First-principles data

Crystal  Space group  System  Theory  Result  expt.
AlPd$_{6}$Ta  P4/mmm, tetragonal  -  MACE-MPA-0 (machine-learned potential)  compression modulus 195 GPa  -
Cd2Sn2SSe3  Pmm2  on the lattice of Pb2Sn2SSe3  r²SCAN  average nearest-neighbor distance 2.757 angstrom; average distance from the Cd site to its 6 nearest neighbors 2.948 angstrom  -
Mg2SeTe  P3m1  at 4.5 GPa  HSE06  computed minimum direct energy gap 2.863 eV  -
SrZn2  I41/amd  -  MS1  ΔH$_{f}$ -0.22 eV/atom  -
Al$_{3}$GaAs$_{2}$PSb  Pm, monoclinic  under biaxial strain of -0.5% in the (001) plane  PET-OMAD-S (machine-learned potential)  cell volume per atom 23.5 Å^3/atom  -
NaRhSe2  R-3m  -  GGA-PBEsol  m$_{e}$* 0.25 m_e  -
NiPtAl2  Fm-3m  -  HSE12s  computed band gap 0.00 eV  -
thorium nitride fluoride  R$\bar{3}$m, rhombohedral  +2.25% biaxial (0001) strain at constant perpendicular cell length  r²SCAN  computed minimum direct energy gap 2.600 eV  unstrained ThNF (R-3m): band gap = 3.0 eV (approximate experimental value)